Simulation summary

At the PBEsol+D3(BJ) level, Be₂Si₂BiAs₃ in C2, No. 5 (remark: doubtful: it includes the strain energy of another functional's geometry) shows a formation energy of 0.00 eV per atom.
According to v2-sregTM, HfSnS₃Se in Cm, No. 8 (remark: doubtful: the gap is so narrow that the bands may be crossed or inverted) has a theoretical minimum direct energy gap of 0.609 eV.
According to MACE-MPA-0 (machine-learned potential), lanthanum scandate (LaScO₃) in P3m1, No. 156 has a volume of 14.3 Å3/atom. As measured, LaScO3 (Pnma) has a volume of 13.31 Å³/atom (diffraction).
At the PBEsol level, Sr₂Mn₂CP₂ in C2/m, No. 12 shows a formation energy of -0.69 eV per atom.